Simulation summary

| compound | space group | functional | result | measured |
|---|---|---|---|---|
| C<sub>24</sub>H<sub>12</sub>Cl<sub>4</sub>N<sub>4</sub>O<sub>2</sub>S<sub>8</sub> | P-1 | LDA | atomic volume 12 Å³ per atom | volume = 13.26 Å³/atom (293 K, diffraction) |
| Mn<sub>4</sub>Pd<sub>8</sub>MgGaBi<sub>2</sub> | C2/m | HSE06 | magnetic moment 1.2 μB per atom | - |